Computed values

| Formula | Space group | expt. | Functional | Volume per atom [Å3/atom] |
|---|---|---|---|---|
| NiAs-type titanium monosulfide | - | volume = 15.18 Å³/atom (diffraction) | DFT-LDA | 14.0 |
| N4NbTiZr2 | P-6m2 | - | DFT-LDA | 10.6 |